{"compound": "Bi2Sc3Zr3N4", "space_group": "#58", "method": "r2SCAN", "calculated bandgap [eV]": 0.00}
{"compound": "Ta2N3", "space_group": "P-3m1", "method": "r2SCAN", "calculated bandgap [eV]": 0.00}
{"compound": "HgMn3O7", "space_group": "#2", "method": "r2SCAN+U", "calculated bandgap [eV]": 1.50}
{"compound": "LiAgAu2Ti2O6", "space_group": "C2/m", "method": "HSE06", "calculated bandgap [eV]": 2.03}
{"compound": "TlNi2GeO3(AsO4)", "space_group": "#148", "method": "r2SCAN+U", "calculated bandgap [eV]": 3.67}
{"compound": "Y16PdGa15O48", "space_group": "#2", "method": "r2SCANh", "calculated bandgap [eV]": 1.95}
{"compound": "Bi2WO6", "space_group": "C2/m", "method": "HSE06", "calculated bandgap [eV]": 3.15}
{"compound": "CuGa2Si4O12", "space_group": "#4", "method": "r2SCAN+U+rVV10", "calculated bandgap [eV]": 2.41}
{"compound": "Rb2CaSnO4", "space_group": "#60", "method": "HSE06", "calculated bandgap [eV]": 4.18}
{"compound": "Sr2AgAsTe", "space_group": "#194", "method": "r2SCAN+rVV10", "calculated bandgap [eV]": 0.67}
{"compound": "Y3AlO6", "space_group": "#14", "method": "HSE06", "calculated bandgap [eV]": 6.51}
{"compound": "Ca7SnGe8F48", "space_group": "#146", "method": "HSE06", "calculated bandgap [eV]": 6.20}
{"compound": "Sc6Zr2WC8", "space_group": "R-3", "method": "r2SCAN", "calculated bandgap [eV]": 0.00}
{"compound": "Ba6Sr3In2As6Te3", "space_group": "#39", "method": "HSE06", "calculated bandgap [eV]": 1.36}
{"compound": "MgZnBeTe3", "space_group": "#9", "method": "HSEsol", "calculated bandgap [eV]": 3.00}
{"compound": "Pb3Sn3Se5S", "space_group": "#8", "method": "vdW-DF3-opt2", "calculated bandgap [eV]": 0.68}
{"compound": "Ca7Sc2O10", "space_group": "#2", "method": "r2SCAN", "calculated bandgap [eV]": 4.26}
{"compound": "Ba3CaAs2F2", "space_group": "#2", "method": "HSE06+D3", "calculated bandgap [eV]": 2.29}
{"compound": "In2SeS2", "space_group": "#166", "method": "r2SCAN+rVV10", "calculated bandgap [eV]": 0.66}
{"compound": "luzonite-type In0.75Ga0.25As", "space_group": "#215", "method": "HSE06+D3", "calculated bandgap [eV]": 0.76, "lab value": "In0.75Ga0.25As (alloy, F-43m): band gap = 0.57 eV (12 K, band-to-band photoluminescence peak)"}
{"compound": "Au6In5GeSe12", "space_group": "#1", "method": "r2SCAN", "calculated bandgap [eV]": 0.24}
{"compound": "indium(II) sulfide", "space_group": "#187", "method": "DD-r2SCANH with spin-orbit coupling", "calculated bandgap [eV]": 1.90, "lab value": "InS (β, orthorhombic, Pnnm): band gap = 2.07 eV (indirect)"}
{"compound": "Be8BCl3F16", "space_group": "#25", "method": "HSE06", "calculated bandgap [eV]": 6.39}
{"compound": "LaTmSe3", "space_group": "#63", "method": "HSE06", "remark": "4f levels left out", "calculated bandgap [eV]": 1.13}